diaspore (AlO(OH)) (Pnma) by r²SCAN -> volume 7 Å3/atom [expt.: volume 7.37 Å³/atom (diffraction)]
B<sub>4</sub>SiW<sub>4</sub> (No. 71) by r²SCAN -> volume 11 Å3/atom
Al<sub>4</sub>Pd<sub>3</sub> (No. 65) by r²SCAN -> volume 15 Å3/atom
Pb<sub>15</sub>PtS<sub>32</sub> (No. 79) by HSE -> volume 24 Å3/atom
AgBiK<sub>2</sub> (No. 63) by r²SCAN+rVV10 -> volume 35 Å3/atom [expt.: AgBiK2 (C2221): volume 35.01 Å³/atom (diffraction)]
CPt<sub>32</sub>Tc<sub>8</sub> (No. 166), spin-paired calculation by r²SCAN -> volume 15 Å3/atom
AlGeNi<sub>4</sub>Ti<sub>2</sub> (No. 123) by r²SCAN -> volume 12 Å3/atom
Ba2CeO4 (Pbam) by r²SCAN -> volume 19 Å3/atom
orthorhombic CoTe<sub>2</sub> (No. 58) by r²SCAN+rVV10 -> volume 22 Å3/atom [expt.: volume 21.60 Å³/atom (diffraction)]
Al<sub>7</sub>O<sub>9</sub> (No. 147) by r²SCAN -> volume 9 Å3/atom
Ni<sub>3</sub>Sb<sub>2</sub>Se (No. 63) by r²SCAN+rVV10 -> volume 16 Å3/atom
C<sub>5</sub>Ta<sub>4</sub>Zr<sub>2</sub> (No. 12) by r²SCAN -> volume 13 Å3/atom
BiCuNi (No. 225) by r²SCAN+rVV10 -> volume 17 Å3/atom
KMnSe<sub>2</sub> (No. 119) by r²SCAN -> volume 27 Å3/atom
GaMgRh<sub>2</sub> (No. 225) by r²SCAN -> volume 14 Å3/atom
CaSbZr (No. 129) by r²SCAN+rVV10 -> volume 26 Å3/atom
O3-LiCoO2 by r²SCAN -> volume 8 Å3/atom [expt.: volume 8.06 Å³/atom (diffraction)]
Ag3Al2V3O12 (Ia-3d) by r²SCAN+rVV10 -> volume 11 Å3/atom
N<sub>11</sub>Zr<sub>10</sub> (No. 164) by r²SCAN -> volume 12 Å3/atom
Al<sub>4</sub>MnNi<sub>3</sub> (No. 65) by r²SCAN -> volume 12 Å3/atom
CoGaNd (No. 62) by r²SCAN -> volume 19 Å3/atom
Zn2(CO3)(OH)2 (P21/c) by r²SCAN -> volume 9 Å3/atom
MoO<sub>3</sub> (No. 62) by r²SCAN+U -> volume 14 Å3/atom [expt.: MoO3 (P21/c): volume 13.34 Å³/atom (diffraction)]
As<sub>2</sub>CaO<sub>4</sub> (No. 135) by r²SCAN -> volume 17 Å3/atom